At the DFT-HSE06 level, Co3AlSnS2 (space group R-3m) (remark: doubtful: the step to a band edge, which was taken from another method's bands, may not hold here) shows a calculated Eg (direct) of 1.047 eV.
At the MACE-MPA-0 (machine-learned potential) level, PbHg6Te7 (space group R3m) shows an E_form of -0.19 eV per atom.
According to vdW-DF-cx, antimony(III) sulfide (Sb2S3) (space group R-3m) has a second-order elastic constant C44 of 29.95 GPa and a Poisson's ratio (Voigt–Reuss–Hill average) of 0.223.
According to DFT-PBEsol, ZrNb2MoN4 (space group P-3m1) (+2% biaxial strain in the (11-20) plane) has a unit cell dimension a of 2.961 Å, a unit cell dimension c of 11.82 Å, a theoretical density of 8.072 g/cc, a mean nearest-neighbour (NN) spacing of 2.214 Å, a minimum first-shell distance around Zr of 2.336 Å and a longest Zr bond length in the first coordination shell of 2.347 Å.
At the DFT-PBE level, Sr2Zr2OSe5 (space group Amm2) shows a volume per atom of 27.4 Å³ per atom.
At the DFT-PBEsol level, K2AgCoF6 (space group Fm-3m) (+0.5% biaxial strain in the (001) plane) (remark: doubtful: the cell may not be fully relaxed) shows a density of states within about 0.2 eV of the Fermi energy of 0.967 states/eV per atom, a spin polarization around the Fermi energy of -71.56 % and a maximum site-projected spin moment of 2.734 μB.
According to PET-MAD-S 1.6 (machine-learned potential), kyanite (Al2SiO5) (space group P-1) (+2% uniaxial strain along [001]) has a volume per atom of 9.3 Å³ per atom. In the lab, unstrained Al2SiO5 (P-1) shows a volume of 9.17 Å³/atom (diffraction).
At the PBEsol+D4 level, tetragonal strontium dicarbide (+1.5% uniaxial strain along [110]) shows a volume per atom of 18.4 Å³ per atom. In the lab, unstrained SrC2 (I4/mmm) shows a volume of 19.09 Å³/atom (diffraction).
According to DFT-PBEsol, a freestanding sheet of CdZnF4 has an IP of 8.76 eV.
At the DFT-PBEsol level, SiWO5 (space group Amm2) shows a volume per atom of 11.4 Å³ per atom.
According to DFT-PBE, Pr6Fe4Pt13 (space group Im-3m) has a volume per atom of 19.8 Å³ per atom.
According to DFT-PBEsol, hexagonal molybdenum monophosphide (+2.4% biaxial strain in the (0001) plane) has a strain perpendicular to the (0001) plane of -1.448 %.
At the DFT (LDA) level, KHF2 (space group I4/mcm) (+1.2% biaxial strain in the (110) plane) shows a unit cell dimension a of 5.474 Å, a unit cell dimension c of 6.585 Å, a theoretical density of 2.630 g/cc, a mean nearest-neighbour (NN) spacing of 1.521 Å, a minimum first-shell distance around K of 2.653 Å and a longest K bond length in the first coordination shell of 2.670 Å. Experiment gives unstrained KHF2 (I4/mcm) a density of 2.37 g/cm³. Experiment gives unstrained KHF2 (tetragonal, I4/mcm) a = 5.681, c = 6.824 Å.
According to PBE+D3(BJ), ZnHgI4 (space group P-4m2) (-0.8% uniaxial strain along [100]) has a calculated Eg (direct) of 1.545 eV.
According to DFT (LDA), anatase-type stannic oxide has a unit cell dimension a of 3.979 Å, a unit cell dimension c of 10.21 Å, a theoretical density of 6.194 g/cc, a mean nearest-neighbour (NN) spacing of 2.047 Å, a minimum first-shell distance around O of 2.047 Å and a longest O bond length in the first coordination shell of 2.072 Å. Experimentally, SnO2 (cassiterite, P42/mnm) has a density of 6.993 g/cm³.
At the PBE+U level, Ag6MnV2F18 (space group P-1) shows a volume per atom of 15.8 Å³ per atom.
According to DFT-PBE, Zn2InN (space group Cmcm) has an E_form of 0.21 eV per atom.
At the GLLB-SC level, HfTiSi2O8 (space group Pmmm) (-4.5% biaxial strain in the (010) plane, other dimensions held) shows a hole effective mass (harmonic mean over directions) of 2.405 mₑ.
At the DFT (LDA) level, wurtzite zinc(II) selenide (remark: without LO-TO splitting) shows a highest Γ-point phonon frequency of 222 cm-1. Experiment gives ZnSe (zinc blende, F-43m) a highest zone-centre phonon of 205 cm⁻¹ (powder, 300 K, Raman scattering).
At the DFT (LDA) level, MnFe3 (space group C2/m) (at 2 GPa) shows a net magnetic moment μ of 0.00 μ_B/atom.
According to DFT-PBEsol, CdZn4SSe4 (space group Imm2) (remark: doubtful) has an average ε∞ of 7.258 and a zero-frequency electronic refractive index (directional average) of 2.694.
According to DFT (LDA), Heusler Ni2MnSn (space group Fm-3m) has a density of states within about 0.2 eV of the Fermi energy of 0.698 states/eV per atom, a Fermi velocity averaged over the Fermi surface of 4.034 10⁵ m/s, a spin polarization around the Fermi energy of -31.03 % and a maximum site-projected spin moment of 3.207 μB.
According to PET-OMAD-S+D3(BJ) (machine-learned potential), rhombohedral antimony(III) selenide has a volume per atom of 24.8 Å³ per atom. Experimentally, Sb2Se3 (Pnma) has a volume of 26.92 Å³/atom (diffraction).
At the DFT-PBEsol level, CuIn3As2Se2 (space group P-4m2) (-3% uniaxial strain along [110]) shows a volume per atom of 25.9 Å³ per atom.